DFT results

compound  symmetry  system  experiment  functional  remark  calculated energy band gap [eV]
ZnTe  F-43m  -  band gap = 2.25 eV (cubic, 300 K)  evGW0@r²SCAN  -  2.55
CsCuS  Cmcm, No. 63  -  -  r²SCAN  -  1.78
CsRbLi₄BiSb  Pmm2, No. 25  -  -  MN15  -  1.82
KMgBiBr6  P312  -  -  r²SCAN0  -  5.29
Ga₄AlN₅  I4̄m2, No. 119  external pressure of 2 GPa  Al0.2Ga0.8N (alloy, wurtzite, P63mc): band gap = 3.88 eV (film, 295 K, optical transmission)  HSE  -  3.49
Zr2Mo2CN  P2/m  -  -  HSEsol  -  0.00
AgMg2GaO4  I-42m  -  -  HSE  -  2.44
Sc₄InN₅  I4/m, No. 87  -  -  r²SCAN+rVV10  -  1.30
Sn₂Ge₇Si₃  P3m1, No. 156  +3% shear deformation between [11̄00] and [112̄0]  -  LDA+SOC  -  0.00
BaCa₂Br₆  P3̄1m, No. 162  under uniaxial strain of +2.4% in the [0001] direction, other dimensions fixed  -  DD-RSH-CAM  -  7.63
InGeTe₂  R3̄m, No. 166  -  -  HSE  -  0.00
monoclinic gallium(III) sulfide  Cc, No. 9  (001)-plane biaxial strain: -1.2%  unstrained Ga2S3 (Cc): band gap = 2.8 eV  SCAN+rVV10  doubtful: the cell isn't fully relaxed  2.30
2H-CuAlO2  P63/mmc  -1% biaxial strain in the (11-20) plane  -  LDA  -  2.09
CsErS₂  R3̄m, No. 166  (0001)-plane biaxial strain: -2.4%  -  GGA-PBEsol  doubtful: the gap is so narrow that the bands may be crossed or inverted  0.13
Fr2MgTe2  Ibam  -  -  HSE  -  2.59
Hf₂TaNbGe₂  P4̄m2, No. 115  -  -  PBEsol+DMFT  -  0.00
anticotunnite magnesium germanide  -  -  Mg2Ge (CaF2 type, Fm-3m): band gap = 0.57 eV (indirect, optical)  revTPSS  -  0.00
Bi₅SbWO₁₂  P1, No. 1  -  -  DSH  -  3.72
K2Ag2TiSe4  C222  -  -  DD-r²SCANH+SOC  -  2.63
NbSn2PtSe8  P2/m  -  -  HSE06+D3(BJ)  -  0.00
Nb₂WMo  C2/m, No. 12  -  -  HSE  -  0.00
RbMoSeO₆  P312, No. 149  uniaxial strain ∥ [112̄0]: +1%  -  GGA-PBEsol  -  0.00
Al₅P₄Sb  Imm2, No. 44  -  -  r²SCANh  -  1.30
V2SSeTe2  R3m  -  -  LDA  -  0.00